First-principles data

Within DFT-HSE06, MgZn3Hg2Te6 in C2 (-0.8% biaxial strain in the (001) plane) is found to have an a-axis length of 6.254 Å, a b of 18.95 Å, a c of 6.386 Å, a mass density of 6.089 g/cm³, an average nearest-neighbor distance ⟨d_NN⟩ of 2.700 Å and a shortest Hg nearest-neighbour distance of 2.820 Å. KAu2P in I-42d, #122 (-0.75% biaxial strain in the (001) plane) was studied in DFT-r2SCAN, where its a-axis length equals 5.750 Å, its c equals 14.65 Å, its mass density equals 6.364 g/cm³, its average nearest-neighbor distance ⟨d_NN⟩ equals 2.641 Å, its shortest K nearest-neighbour distance equals 3.559 Å and its distance from K to its farthest first-shell neighbor equals 4.066 Å. Experiment gives unstrained ZnS (6H, P63mc) a = 3.82, c = 18.72 Å and a density of 4.099 g/cm³. 6H-ZnS (-3% uniaxial strain along [11-20]) was studied in DFT-HSE06 (remark: doubtful: the cell may not be fully relaxed), where its a-axis length equals 3.842 Å, its c equals 18.93 Å, its mass density equals 4.106 g/cm³ and its average lateral strain equals 1.043 %. Co3PO7 in R3m was studied in DFT-PBEsol (remark: not the ground state), where its a-axis length equals 7.779 Å, its c equals 6.421 Å, its mass density equals 4.734 g/cm³ and its average nearest-neighbor distance ⟨d_NN⟩ equals 1.683 Å. KLaSn2O6 in I-42m (-2% biaxial strain in the (001) plane) was studied in DFT-r2SCAN, where its a-axis length equals 5.558 Å, its c equals 8.390 Å, its mass density equals 6.553 g/cm³, its average nearest-neighbor distance ⟨d_NN⟩ equals 2.151 Å, its shortest O nearest-neighbour distance equals 2.027 Å and its distance from O to its farthest first-shell neighbor equals 2.098 Å. MoNi3Si5 in P3m1 was studied in DFT-r2SCAN, where its a-axis length equals 3.736 Å, its c equals 9.964 Å, its mass density equals 5.687 g/cm³ and its average nearest-neighbor distance ⟨d_NN⟩ equals 2.310 Å. InMnGaF6 in P312 was studied in DFT-PBEsol, where its a-axis length equals 5.436 Å, its c equals 5.712 Å and its mass density equals 4.015 g/cm³. In the lab, C40H60N2O6 (P-1) shows a = 5.097, b = 10.746, c = 16.604 Å (single crystal, 120 K, single-crystal X-ray diffraction, on the paper's own axes). Within rVV10, C40H60N2O6 in P-1, #2 (at 4 GPa) is found to have an a-axis length of 4.557 Å, a b of 10.05 Å, a mass density of 1.511 g/cm³, an average nearest-neighbor distance ⟨d_NN⟩ of 1.125 Å, a shortest N nearest-neighbour distance of 1.357 Å and a distance from N to its farthest first-shell neighbor of 1.469 Å. PuSe2 in P4/nmm, #129 was studied in DFT-PBEsol, where its a-axis length equals 4.040 Å, its c equals 8.065 Å, its mass density equals 10.14 g/cm³, its average nearest-neighbor distance ⟨d_NN⟩ equals 2.909 Å, its shortest Se nearest-neighbour distance equals 2.856 Å and its distance from Se to its farthest first-shell neighbor equals 3.006 Å. Within DFT-r2SCAN, Hf4MgN2S in P-6m2 is found to have an a-axis length of 3.267 Å, a c of 13.55 Å, a mass density of 10.58 g/cm³ and an average nearest-neighbor distance ⟨d_NN⟩ of 2.399 Å. Within DFT-r2SCAN, Hf3NbRh12 in Im-3m is found to have an a-axis length of 7.803 Å, a mass density of 13.03 g/cm³, an average nearest-neighbor distance ⟨d_NN⟩ of 2.743 Å, a shortest Rh nearest-neighbour distance of 2.740 Å and a distance from Rh to its farthest first-shell neighbor of 2.778 Å. Within DFT-r2SCAN, Pb3SeSTe in C2/c, #15 is found to have an a-axis length of 7.657 Å, a b of 13.21 Å, a c of 7.655 Å, a mass density of 7.845 g/cm³, an average nearest-neighbor distance ⟨d_NN⟩ of 3.044 Å and a β angle of the conventional unit cell of 109.9 °. Within DFT-HSE06, Ti2FePdSb2 in I-42d, #122 (at 10 GPa) is found to have an a-axis length of 5.892 Å, a c of 11.63 Å, a mass density of 8.252 g/cm³, an average nearest-neighbor distance ⟨d_NN⟩ of 2.503 Å, a shortest Sb nearest-neighbour distance of 2.496 Å and a distance from Sb to its farthest first-shell neighbor of 3.129 Å. Within DFT-r2SCAN, ordered Sn0.375Ge0.3125Si0.3125 in P3m1, #156 is found to have an a-axis length of 4.191 Å, a c of 27.58 Å, a mass density of 4.812 g/cm³ and an average nearest-neighbor distance ⟨d_NN⟩ of 2.527 Å. Y3PSb2 in P-3m1, #164 (+1.5% biaxial strain in the (0001) plane) was studied in DFT-r2SCAN, where its a-axis length equals 4.303 Å, its c equals 10.43 Å, its mass density equals 5.374 g/cm³, its average nearest-neighbor distance ⟨d_NN⟩ equals 3.002 Å, its shortest P nearest-neighbour distance equals 2.923 Å and its distance from P to its farthest first-shell neighbor equals 2.923 Å. Within DFT-r2SCAN, Nb15Co in Cmmm (-0.8% uniaxial strain along [010]) is found to have an a-axis length of 6.527 Å, a b of 9.292 Å, a c of 9.206 Å, a mass density of 8.640 g/cm³, an average nearest-neighbor distance ⟨d_NN⟩ of 2.789 Å and a shortest Nb nearest-neighbour distance of 2.741 Å. In experiments on SnF4 (I4/mmm) at ambient pressure, the density is 4.78 g/cm³ (292 K). SnF4 in C2/c (at 1 GPa) was studied in HSE06+D3, where its a-axis length equals 9.829 Å, its b equals 4.896 Å, its c equals 4.872 Å, its mass density equals 5.614 g/cm³, its average nearest-neighbor distance ⟨d_NN⟩ equals 2.070 Å and its shortest Sn nearest-neighbour distance equals 2.069 Å. ordered Zr1.5Ti1.5CN2 in Pmm2, #25 (+1.2% uniaxial strain along [010]) was studied in DFT-r2SCAN, where its a-axis length equals 3.147 Å, its b equals 4.531 Å, its c equals 9.450 Å, its mass density equals 6.128 g/cm³, its average nearest-neighbor distance ⟨d_NN⟩ equals 2.187 Å and its shortest N nearest-neighbour distance equals 2.140 Å. Within DFT-PBEsol, MgRuCo2C in P4/mmm, #123 (-1.5% biaxial strain in the (001) plane) is found to have an a-axis length of 3.718 Å, a c of 3.997 Å, a mass density of 7.670 g/cm³, an average nearest-neighbor distance ⟨d_NN⟩ of 2.041 Å, a shortest Ru nearest-neighbour distance of 1.998 Å and a distance from Ru to its farthest first-shell neighbor of 1.998 Å. When C26H18N4Ni (Cmc21) is measured, a = 20.428, b = 12.905, c = 6.973 Å (150 K, diffraction, on the paper's own axes). Within r2SCAN+rVV10, C26H18N4Ni in Cmc21 (at 4.5 GPa) is found to have an a-axis length of 19.90 Å, a b of 12.28 Å, a c of 6.161 Å, a mass density of 1.964 g/cm³, an average nearest-neighbor distance ⟨d_NN⟩ of 1.167 Å and a shortest C nearest-neighbour distance of 1.078 Å. Within DFT-r2SCAN, PtCo3Al4 in P4/mmm (+1.5% uniaxial strain along [110]) is found to have an a-axis length of 2.821 Å, a c of 12.18 Å, a mass density of 8.221 g/cm³, an average nearest-neighbor distance ⟨d_NN⟩ of 2.471 Å, a shortest Pt nearest-neighbour distance of 2.667 Å and a distance from Pt to its farthest first-shell neighbor of 2.821 Å. As measured, Ni3Se2 (rhombohedral, R32) has a density of 7.2 g/cm³ (pycnometer). Within DFT-PBEsol, Ni3Se2 in Cmcm, #63 is found to have an a-axis length of 3.413 Å, a b of 11.31 Å, a c of 6.957 Å, a mass density of 8.261 g/cm³ and an average nearest-neighbor distance ⟨d_NN⟩ of 2.376 Å. Experimentally, PtSn4 (orthorhombic PtSn4 type, Ccce) has a = 6.421, b = 11.359, c = 6.377 Å (single crystal, 300 K, Ccca setting, single-crystal X-ray diffraction, on the paper's own axes). PtSn4 in Ccce (+1% uniaxial strain along [100]) was studied in DFT-r2SCAN (remark: doubtful: the k-mesh, or the interpolation on it, may be too coarse), where its a-axis length equals 6.526 Å, its b equals 11.43 Å and its c equals 6.444 Å. Within DFT-r2SCAN, VPd4Au3 in Fmmm, #69 (-3% biaxial strain in the (001) plane) is found to have an a-axis length of 5.517 Å, a b of 5.522 Å, a c of 16.32 Å, a mass density of 14.27 g/cm³, an average nearest-neighbor distance ⟨d_NN⟩ of 2.755 Å and a shortest V nearest-neighbour distance of 2.754 Å.